Simulation summary

crystal & symmetry & method & average volume per atom [A^3/atom] & lab value \\
\hline
orthorhombic dimolybdenum carbide & - & DFT-r2SCAN & 12.4 & - \\
Br$_3$CuRb & #60 & r2SCAN+rVV10 & 28.9 & - \\
CrGaO$_6$Sb & #102 & r2SCAN+U & 10.3 & - \\
CsNa$_5$S$_3$ & #164 & DFT-r2SCAN & 26.9 & - \\
CsScMo$_2$O$_8$ (cesium scandium molybdate) & #164 & DFT-r2SCAN & 19.9 & - \\
Gd$_2$MoNO$_4$ & #12 & DFT-PBE & 13.8 & - \\
CuSeO$_3$ (copper(II) selenite) & #129 & r2SCAN+rVV10 & 14.3 & CuSeO3 (P-1): volume 13.20 Å³/atom (diffraction) \\
BaSn$_2$Zn$_2$ & #129 & DFT-PBE & 26.3 & volume 24.92 Å³/atom (diffraction) \\